{"formula": "bcc Bi", "case": "at 0.5 GPa", "experiment": "Bi (R-3m) at ambient pressure: volume = 35.38 Å³/atom (diffraction)", "xc": "SCAN", "volume [Å^3/atom]": 30}
{"formula": "orthorhombic LaScO3", "sg": "No. 62", "case": "+3% [100] uniaxial strain", "xc": "MACE-MPA-0 (machine-learned potential)", "E_strain [meV/atom]": 6.687, "uniaxial tensile stress (negative in compression) [GPa]": 5.361}